First-principles data

Cd₃HgSn₄S₄ [Cm], -1% uniaxial strain along [001] by hybrid DFT (HSE06) → mean atomic volume 26 Å³/atom
HfPt₂Se₃Te₃ [P3m1] by BEEF-vdW → mean atomic volume 26 Å³/atom
Sc₂GeO [P6₃/mmc] by DFT (PBEsol) → mean atomic volume 15 Å³/atom
InAl₃AsSb₃ [R3m] by DFT (r2SCAN) → mean atomic volume 29 Å³/atom
AuRhF4 [Cmmm] by rVV10 → mean atomic volume 16 Å³/atom
CuAg3In [Cm] by r²SCAN+D4 → mean atomic volume 17 Å³/atom
AgZnPO₄ (silver zinc phosphate) [I4̄] by MACE-MPA-0 (machine-learned potential) → mean atomic volume 15 Å³/atom [measured: AgZnPO4 (P21/c): volume = 14.08 Å³/atom (296 K, diffraction)]
La₄PdPtSi₆ [C2] by HSEsol → mean atomic volume 21 Å³/atom
Fe2Co [I4/mmm], at 16 GPa by DFT (PBEsol) → mean atomic volume 10 Å³/atom
Fe2NiSi [Imm2] by SevenNet-0 (machine-learned potential) → mean atomic volume 11 Å³/atom
Mg₂NaAlTe₄ [I4̄2m] by DFT (PBEsol) → mean atomic volume 34 Å³/atom
PbAs₂Te₄ [R3̄m] by DFT-LDA → mean atomic volume 28 Å³/atom
chalcopyrite zinc tin nitride [I4̄2d], +1% biaxial strain in the (001) plane by hybrid DFT (HSE06) → mean atomic volume 14 Å³/atom
CaMgPtGaO₆ [R3] by DFT (PBEsol) → mean atomic volume 11 Å³/atom
TaTiGe [Fmmm] by DFT (PBEsol) → mean atomic volume 16 Å³/atom
KBiTe2 [R3m] by DFT (r2SCAN) → mean atomic volume 37 Å³/atom